{"formula": "MgCd2Te3", "sg": "Cc", "case": "Ag_Cd (site 2 of 2), 1 of 12 replaced", "xc": "HSE06", "computed largest Eg near the Fermi energy [eV]": 1.960, "computed HOMO-LUMO energy gap ΔEHL [eV]": 0.000}
{"formula": "In2Ga2Al3P7", "sg": "R3m", "case": "V_P⁰ (site 4 of 7), periodic cell with 42 atoms", "xc": "HSE06", "remark": "doubtful: a missing or small moment may come from starting with too little spin, or none", "computed largest Eg near the Fermi energy [eV]": 0.346, "computed HOMO-LUMO energy gap ΔEHL [eV]": 0.000, "total spin magnetic moment of the cell [Bohr magnetons]": 0.000, "max. atomic spin moment ms [Bohr magnetons]": 0.000}
{"formula": "Cu2ZnSiSe4", "sg": "Pmn21", "case": "In substituting for Si, 1 in 4", "xc": "r²SCAN", "computed largest Eg near the Fermi energy [eV]": 0.879, "computed HOMO-LUMO energy gap ΔEHL [eV]": 0.000, "measured": "undoped Cu2ZnSiSe4 (orthorhombic, wurtzite-derived, Pmn21): band gap = 2.2 eV"}
{"formula": "GaAl6BN8", "sg": "F-43m", "case": "neutral Al vacancy, 32-atom cell", "xc": "r²SCAN+SOC", "computed largest Eg near the Fermi energy [eV]": 1.628, "computed HOMO-LUMO energy gap ΔEHL [eV]": 0.140}
{"formula": "AsS", "sg": "P212121", "xc": "HISS", "computed largest Eg near the Fermi energy [eV]": 2.704, "computed HOMO-LUMO energy gap ΔEHL [eV]": 2.704, "measured": "AsS (P21/c): band gap = 2.4 eV (single crystal, photoconductivity threshold)"}
{"formula": "CdAt2", "case": "At_Cd⁰ in a sheet, periodic cell with 36 atoms", "xc": "HSE06", "remark": "doubtful", "computed largest Eg near the Fermi energy [eV]": 1.100}
{"formula": "WMoSe3Te", "sg": "P-3m1", "case": "I substituting for Te, 1 in 8", "xc": "HSE06+D3(BJ)", "remark": "doubtful", "computed largest Eg near the Fermi energy [eV]": 0.214}
{"formula": "Sr2ScSbO6", "sg": "C2/m", "case": "Bi_Sb, 1 of 4 replaced", "xc": "HSE06", "computed largest Eg near the Fermi energy [eV]": 4.200, "computed HOMO-LUMO energy gap ΔEHL [eV]": 4.200}
{"formula": "Ge3As2P", "sg": "C2/m", "case": "V_Ge⁰ (next to 3 As and 1 Ge), periodic cell with 36 atoms", "xc": "HSE06+D3(BJ)", "remark": "doubtful: the cell, or its vacuum, may be too small for this result", "computed largest Eg near the Fermi energy [eV]": 0.326, "computed HOMO-LUMO energy gap ΔEHL [eV]": 0.000}
{"formula": "CuIn5S4Se4", "sg": "P-42m", "case": "S_Se⁰, periodic cell with 28 atoms", "xc": "vdW-DF3-opt1", "computed largest Eg near the Fermi energy [eV]": 0.262, "computed HOMO-LUMO energy gap ΔEHL [eV]": 0.262, "measured": "CuIn5S4Se4 (phase not stated): band gap = 1.3 eV (film, spray-pyrolysed)"}
{"formula": "CaMg2MnSe4", "sg": "Fmmm", "case": "Bi_Se (next to 1 Ca, 4 Mg and 1 Mn), 1 of 16 replaced", "xc": "r²SCAN0", "remark": "doubtful", "computed largest Eg near the Fermi energy [eV]": 1.284}
{"formula": "SrGe2O5", "sg": "P-1", "case": "neutral Ge vacancy (site 3 of 3), 48-atom cell", "xc": "HSE06", "remark": "doubtful", "computed largest Eg near the Fermi energy [eV]": 2.334}
{"formula": "4H-SiC", "case": "S_C (site 1 of 2), 1 of 16 replaced", "xc": "evGW@r²SCAN", "computed largest Eg near the Fermi energy [eV]": 1.158, "computed HOMO-LUMO energy gap ΔEHL [eV]": 1.158, "measured": "undoped SiC (4H, P63mc): band gap = 3.25 eV (indirect)"}
{"formula": "Zn2SSe", "sg": "P1", "case": "V_S⁰ (site 3 of 3), periodic cell with 36 atoms", "xc": "HSE06", "computed largest Eg near the Fermi energy [eV]": 2.278, "computed HOMO-LUMO energy gap ΔEHL [eV]": 2.278}
{"formula": "LaCoPoO6", "sg": "P312", "case": "V_O⁰, periodic cell with 27 atoms", "xc": "HSE06", "computed largest Eg near the Fermi energy [eV]": 2.065, "computed HOMO-LUMO energy gap ΔEHL [eV]": 2.065}
{"formula": "Rb2K2CdBi2", "sg": "R-3m", "case": "Hg_Cd, 1 of 4 replaced", "xc": "B3LYP", "computed largest Eg near the Fermi energy [eV]": 1.313, "computed HOMO-LUMO energy gap ΔEHL [eV]": 1.313}